HSE06 run on Al5 As3 In2 Sb4 (space group #160), under an applied pressure of 3 GPa finished: theoretical bandgap = 1.3 eV
HSE06 run on Lu6WS12 (space group R-3) finished: theoretical bandgap = 1.3 eV
HSE06+D3(BJ) run on S1 Se5 Sn3 (space group #156), under an applied pressure of 2 GPa finished: theoretical bandgap = 1.2 eV [measured: S1 Se5 Sn3 (alloy, P-3m1) at ambient pressure: optical gap = 1.41 eV (300 K, piezoreflectance)]
AM05 run on Al1 La1 O8 Ta2 (space group #65) finished: theoretical bandgap = 2.7 eV
BEEF-vdW run on Ge3 Si3 Sn2 (space group #6) finished: theoretical bandgap = 0.0 eV
LC-ωPBE run on Cd3 Hg1 S1 Te3 (space group #156) finished: theoretical bandgap = 5.1 eV
B3LYP run on MgZnO2 (space group P4/mmm), +1.5% uniaxial strain along [110] finished: theoretical bandgap = 3.8 eV [measured: Mg0.5Zn0.5O (alloy): band gap = 4.5 eV (film, metastable solid solution)]
HSE12 run on Ba2 O9 V3 (space group #4), biaxial ε_∥ = -0.5%, (001) plane finished: theoretical bandgap = 3.6 eV
HSE06 run on Bi1 Mg1 O3 (space group #148) finished: theoretical bandgap = 2.0 eV
LDA run on C1 N1 (space group #58) finished: theoretical bandgap = 3.9 eV
HSE06 run on Mg1 S3 Te1 Zn3 (space group #31) finished: theoretical bandgap = 3.2 eV
HSE06 run on Cd1 Mg2 S2 Se4 Zn3 (space group #1), biaxial ε_∥ = -1.5%, (100) plane finished: theoretical bandgap = 2.9 eV